First-principles data

| formula | space group | case | observed | method | remark | result |
|---|---|---|---|---|---|---|
| CdHg₃Se₃Te | R3m | - | - | HSE12+SOC | doubtful: the gap is so narrow that the bands may be inverted | mean electron effective mass 0.03 m_e |
| Ge4S5O3 | P1 | - | - | DFT (PBEsol) | - | transverse speed of sound in a polycrystal 2.234 km/s; elastic Debye temperature 267.7 K |
| Hf3SeS5 | R3 | - | - | optB88-vdW | - | lowest optical phonon at the zone centre (negative if imaginary) 46.03 cm⁻¹ |
| TiMo₆ | R-3m | with the lattice vectors of VMo₆ | - | DFT (PBEsol) | - | resistivity from phonons at 300 K (in the basal plane) 5.684 μΩ cm; resistivity from phonons at 300 K (along c) 6.665 μΩ cm; electron-phonon coupling constant λ 0.252; electrons' mean free path at 300 K 15.56 nm |
| orthorhombic AgAlO₂ | - | +4.5% strain applied along the [001] axis | - | DFT (r2SCAN) | - | longest distance from O to its first shell of neighbours 1.774 Å; mean transverse strain -1.637 % |
| Al3InN4 | P-43m | - | - | RPA@r²SCAN | - | formation energy -1.14 eV/atom |
| Cs₂KRbAu₄Se₄ | Imm2 | -1% strain applied along the [100] axis | - | DFT (r2SCAN) | - | lowest optical phonon at the zone centre (negative if imaginary) 10.51 cm⁻¹; mean electronic relative permittivity 4.373; long-wavelength refractive index (mean over directions) 2.091 |
| Zr₂CN₄ | P-3m1 | - | - | DFT-LDA | - | theoretical band gap 1.99 eV |
| Tl₂ThSnS₄ | P2/m | - | - | DFT (r2SCAN) | doubtful | hole mass (harmonic mean over directions) 0.329 m_e |
| Ba2Ga3Si3In2 | C2 | - | - | r²SCAN-L | doubtful: it includes the strain energy of another functional's geometry | energy of mixing from BaGa3In and BaSi3In in the I4mm structure 15.84 meV/atom |
| Ga₄Bi₃Sb | P-43m | - | - | DFT (r2SCAN) | - | longitudinal speed of sound in a polycrystal 3.419 km/s; transverse speed of sound in a polycrystal 1.955 km/s; elastic Debye temperature 205.4 K |
| B3 BeSe | - | -0.5% (001) biaxial strain | - | GFN1-xTB (tight binding) | - | energy relative to the unstrained cell 0.444 meV/atom; mean in-plane stress, positive in tension -0.855 GPa |
| Sc₄ZrO₄ | I4/m | - | - | DFT-LDA | doubtful: it includes the strain energy of another functional's geometry | formation energy -2.96 eV/atom |
| Sc₄SSe₃Te₂ | R3m | - | - | rVV10 | - | theoretical smallest direct gap 1.099 eV |
| Zn2Cd2SeS2Te | Cm | - | - | DFT-LDA | doubtful: it includes the strain energy of another functional's geometry | energy of mixing from Zn4SeS2Te and Cd4SeS2Te in the Cm structure 1.534 meV/atom |
| TiS₃ | P2₁/m | - | - | HSE06+D3 | - | mean distance from Ti to its 8 nearest neighbours 2.498 Å |
| Cd₃Zn₃S₂Te₄ | Cm | - | - | hybrid DFT (HSE06) | - | lowest optical phonon at the zone centre (negative if imaginary) 26.81 cm⁻¹ |
| Hf₂TiSe₃S₃ | P1 | external pressure of 3 GPa | - | TASK | - | theoretical band gap 0.55 eV |
| Mg₂CdNi₃Zn₂ | Immm | with the lattice vectors of Mg₂CdPd₃Zn₂ | - | DFT (r2SCAN) | - | mean distance to the nearest neighbour 2.676 Å; mean distance from the Ni site to its 12 nearest neighbours 2.826 Å |
| Cs2NbOF5 | I4mm | - | - | DFT (PBEsol) | - | elastic constant C33 19.39 GPa; elastic constant C44 4.88 GPa; Poisson's ratio (Hill average) 0.340; longitudinal speed of sound in a polycrystal 2.244 km/s; transverse speed of sound in a polycrystal 1.104 km/s; elastic Debye temperature 133.0 K |
| ordered Ge₀.₂₅Si₀.₇₅ | P3m1 | external pressure of 2 GPa | Ge0.25Si0.75 (diamond-type random alloy, Fd-3m): highest zone-centre phonon 502 cm⁻¹ (film, 300 K, Raman scattering) | DFT (PBEsol) | without LO-TO splitting | highest zone-center phonon frequency 502 cm-1 |
| Hf₂WPd | P4/mmm | +4.5% strain applied along the [110] axis | - | hybrid DFT (HSE06) | without LO-TO splitting | highest zone-center phonon frequency 168 cm-1 |
| CaZrHf2O7 | C2 | -1% biaxial strain in the (001) plane | - | r²SCAN+rVV10 | - | volume 14.9 Å³/atom |
| ordered Na₁.₅Li₀.₅Se | P-4m2 | - | - | DFT (PBEsol) | - | bulk modulus 27 GPa |
| Ca2NiCu | Amm2 | - | - | hybrid DFT (HSE06) | - | volume 23.1 Å³/atom |
| defect stannite ZnGa₂S₄ | - | - | - | DFT-LDA | - | formation energy -0.83 eV/atom |
| ordered Mg₀.₅Zn₀.₅Te | P-4m2 | -1.2% strain applied along the [001] axis | - | DFT (r2SCAN) | - | mean lattice thermal conductivity at 300 K 12.35 W/(m K); lattice thermal conductivity across the c axis at 300 K 12.92 W/(m K); lattice thermal conductivity along the c axis at 300 K 11.20 W/(m K); mean lattice thermal conductivity at 300 K with a single isotope of each element 12.85 W/(m K) |
| MoRh₂ | Immm | - | - | DFT (PBEsol) | - | volume 14.0 Å³/atom |
| BaCaZr₂O₆ | Imm2 | - | - | DFT (r2SCAN) | - | lowest optical phonon at the zone centre (negative if imaginary) -68.87 cm⁻¹; mean electronic relative permittivity 4.389; long-wavelength refractive index (mean over directions) 2.095 |
| CsAcF₄ | P4/mmm | +1% strain applied along the [001] axis | - | HSEsol | - | theoretical band gap 7.95 eV |
| YGa₂AlN₄ | Pm | - | - | PBEsol on HSE06 bands with spin–orbit coupling | - | electron mobility at 300 K (mean over directions) 661.9 cm²/(V s); hole mobility at 300 K (mean over directions) 22.14 cm²/(V s) |
| Ta₃NbW₂Cu₂ | Pmm2 | - | - | DFT (r2SCAN) | - | formation energy 0.04 eV/atom |